revPBE run on cubic GeSiO3 (Pm-3m) finished: bulk modulus B_0 = 197 GPa
PET-OMat-S (machine-learned potential) run on GaSb, in the GaBi lattice finished: bulk modulus B_0 = 24 GPa; vs measured: unstrained GaSb (F-43m): bulk modulus = 57 GPa
LDA run on InN finished: bulk modulus B_0 = 144 GPa; vs measured: bulk modulus = 125.5 GPa (wurtzite, X-ray diffraction)
PBEsol run on rhombohedral ordered SnTe0.75Se0.25 (R3m), in the Ge4Te3Se lattice finished: bulk modulus B_0 = 94 GPa
PBE+D3(BJ) run on orthorhombic Li3AgAuH5 (Imm2) finished: bulk modulus B_0 = 42 GPa
PET-MAD-S 1.6 (machine-learned potential) run on orthorhombic IrBiS (Pmn2_1) finished: bulk modulus B_0 = 128 GPa
PET-OMat-S (machine-learned potential) run on CdCoSe2 (R3m) finished: bulk modulus B_0 = 50 GPa
PET-OMat-S (machine-learned potential) run on orthorhombic Ga2BAsSb2 (Imm2) finished: bulk modulus B_0 = 60 GPa
MACE-MPA-0 (machine-learned potential) run on rock-salt LaTe (Fm-3m) finished: bulk modulus B_0 = 55 GPa; vs measured: bulk modulus = 60.6 GPa
LDA run on hexagonal PtAu (P-6m2) finished: bulk modulus B_0 = 245 GPa
SevenNet-l3i5 (machine-learned potential) run on orthorhombic Sr2ZrSnO6 (Pmm2) finished: bulk modulus B_0 = 134 GPa
PBEsol run on Si2N2O (Cmc21) finished: bulk modulus B_0 = 126 GPa
PBE run on rhombohedral MnS (R-3m) finished: bulk modulus B_0 = 78 GPa; vs measured: MnS (Fm-3m): bulk modulus = 72 GPa
GFN1-xTB (tight binding) run on trigonal SnSi5C6 (P3m1) finished: bulk modulus B_0 = 201 GPa
PBE run on Pt finished: bulk modulus B_0 = 250 GPa; vs measured: bulk modulus = 278 GPa
PBEsol run on tetragonal ordered Mg0.5Hg0.5S (P-4m2) finished: bulk modulus B_0 = 59 GPa
PET-OMat-S (machine-learned potential) run on orthorhombic ZrTiVSi3 (Amm2) finished: bulk modulus B_0 = 130 GPa
PBE run on monoclinic ordered InP0.5As0.25Sb0.25 (Pm) finished: bulk modulus B_0 = 49 GPa
GFN1-xTB (tight binding) run on Ga5AlN6 (P3m1) finished: bulk modulus B_0 = 97 GPa
PET-MAD-S 1.6 (machine-learned potential) run on tetragonal Li4AgI5 (I4/mmm) finished: bulk modulus B_0 = 25 GPa
GFN1-xTB (tight binding) run on Rh finished: bulk modulus B_0 = 192 GPa; vs measured: bulk modulus = 271 GPa (fcc)
rigid-ion Morse (force field) run on LiNbO3-type MgSiO3 finished: bulk modulus B_0 = 208 GPa; vs measured: MgSiO3 (ilmenite): bulk modulus = 212 GPa (isothermal)
GFN1-xTB (tight binding) run on Al6P5As (P3m1) finished: bulk modulus B_0 = 70 GPa
r2SCAN run on rock-salt AlAs finished: bulk modulus B_0 = 91 GPa; vs measured: AlAs (zincblende, F-43m): bulk modulus = 74 GPa